Computed values

compound & symmetry & functional & volume [A^3/atom] & experiment \\
\hline
tetragonal indium aluminum phosphide (In$_{3}$AlP$_{4}$) & I-42m & HSE06 & 24.2 & - \\
orthorhombic GaCdSbTe & Pmn2$_{1}$ & r2SCAN & 31.8 & - \\
orthorhombic Ti-W compound TiW$_{2}$ & Fmmm & r2SCAN & 16.0 & - \\
orthorhombic Ca-Cd-In compound Ca$_{11}$Cd$_{4}$In$_{9}$ & Cmmm & r2SCAN & 27.7 & - \\
Mg3ZnTe4 & P-43m & r2SCAN+rVV10 & 32.1 & - \\
MgGeP2 & I-42d & HSEsol & 21.6 & - \\
tetragonal Hf-Co-Ga compound HfCoGa$_{5}$ & P4/mmm & r2SCAN & 15.7 & - \\
monoclinic silver zinc gallium telluride (AgZnGaTe$_{3}$) & Cm & r2SCAN & 30.0 & - \\
orthorhombic calcium niobium oxide (Ca$_{2}$NbO$_{4}$) & Pbam & r2SCAN & 12.8 & - \\
zinc-blende SnGe & - & r2SCAN & 28.8 & - \\
rhombohedral Sr$_{2}$OCN$_{2}$ & R-3m & rev-vdW-DF2 & 16.8 & - \\
Ag4TeSe5 & Pm & r2SCAN+rVV10 & 23.1 & - \\
famatinite-type Cu$_{3}$AsSe$_{4}$ & - & r2SCAN & 21.4 & - \\
tetragonal Zr$_{2}$CeGeO$_{8}$ & I-42m & r2SCAN+rVV10 & 11.7 & - \\
orthorhombic TbTeBr & Pmmn & r2SCAN & 36.5 & - \\
ZnMoTeO6 & P21212 & r2SCAN+D4 & 13.2 & volume = 13.16 Å³/atom (293 K, diffraction) \\